Calculated properties

[r²SCAN] LuFeAl [Amm2]: shear elastic modulus = 66 GPa, modulus of elasticity = 161 GPa
[r²SCAN] PrPdZn(11-21) [P-62m]: E_surf = 1.04 J/m^2
[DD-r²SCANH] diaspore (AlO(OH)) [Pnma]: calculated band gap = 9.77 eV
[r²SCAN+rVV10] In6S7 [P21/m], (001) surface (remark: may be polar): E_surf = 0.51 J/m^2
[DD-r²SCANH with spin-orbit coupling] Rb2Ca2(SO4)3 [P213]: difference between the lowest direct and fundamental band gaps (E_dir − Eg) in DD-r2SCANH = 0.00 eV
[r²SCAN] BaB4S7 [Pmn21]: magnetic moment = 0.00 Bohr magnetons per atom
[r²SCAN+rVV10] ErBiTe3 [R3m]: mass density = 7.41 g cm⁻³, decomposition energy (negative if stable) = 24 meV/atom
[HSE] Li2GeO3 [Cmc21]: calculated minimum direct band gap = 5.65 eV, calculated band gap with SOC = 5.60 eV; vs lab value: optical gap = 6.0 eV
[r²SCAN] RbGa7 [R-3m]: mass density = 5.30 g cm⁻³, decomposition energy (negative if stable) = -37 meV/atom, cohesive energy = 2.73 eV per atom, density of states at the Fermi energy = 0.20 per eV per atom
[r²SCAN] Rb2O2 [Immm], (031) surface: E_surf = 0.26 J/m^2
[GGA-PBEsol] antiperovskite Sc3InN [Pm-3m]: shear elastic modulus = 89 GPa, modulus of elasticity = 212 GPa
[HSE] SnWO4 [Pnna]: volume per atom = 13.9 A^3/atom; vs lab value: volume = 13.65 Å³/atom (diffraction)
[rev-vdW-DF2] Ga8AlGe3Br32 [C2/m]: mass density = 3.91 g cm⁻³, decomposition energy (negative if stable) = 43 meV/atom, density of states at the Fermi energy = 0.12 per eV per atom
[r²SCAN] Nb2VC3 [C2/m]: magnetic moment = 0.00 Bohr magnetons per atom
[RPBE] Zr2Sb [I4/mmm], (001) surface: H adsorption energy (RPBE) = 0.02 eV, Cl adsorption energy (RPBE) = -1.86 eV, RPBE adsorption energy difference E_ads(H) − E_ads(Cl) = 1.89 eV
[r²SCAN+U] SrNi4O8 [R-3m]: maximum local moment m_max = 1.68 μ_B, spontaneous magnetization = 0.00 T, lowest energy among non-FM spin configurations, referenced to FM = -3 meV per magnetic atom
[HSE] chalcopyrite BeGeAs2: hole Fermi surface complexity factor (HSE06) = 1.3, minimum effective mass of holes over all directions at the HSE06 level = 0.33 m_0, largest eigenvalue of the HSE06 hole effective mass tensor = 0.36 m_0, HSE06 minimum direct VB1–VB2 splitting near the VBM = 0.03 eV, assured HSE06 complexity factor for holes = 1.3, assured HSE06 hole DOS effective mass = 0.42 m_0
[r²SCAN+U+rVV10] CoP2O6(100) [C2/c]: E_surf = 0.96 J/m^2
[r²SCAN] Ce3YAu8In4 [R-3m], neutral Au vacancy: change in total cell magnetization due to one vacancy = 0.03 μ_B
[r²SCAN] ZrTi4N [C2/c], dilute Sb solute: enthalpy of solution of Sb = -1.66 eV, heat of solution of antimony at its solubility limit = 0.59 eV, change in crystal volume on incorporating a single antimony impurity = -3.8 Å^3
[r²SCAN] Ba6Au3Sb(010) [Amm2]: E_vac − EF = 2.57 eV
[evGW0] Sr2(CN2)Cl2 [C2/m]: calculated band gap = 6.88 eV
[r²SCAN] Ru3PdAl4 [Pmmm]: volume per atom = 13.4 A^3/atom
[r²SCAN] Gd3Pd2 [Pbam]: bulk modulus K = 72 GPa